DFT results

Compound & Space group & Case & Theory & V/N [Å³ per atom] & experimental value \\
\hline
β-molybdenum monoboride & - & (100)-plane biaxial strain: -0.5% & HSE06 & 10 & unstrained MoB (I41/amd): volume 10.23 Å³/atom (diffraction) \\
HfZr₅GaSb₂ & No. 38 & - & HSE06 & 22 & - \\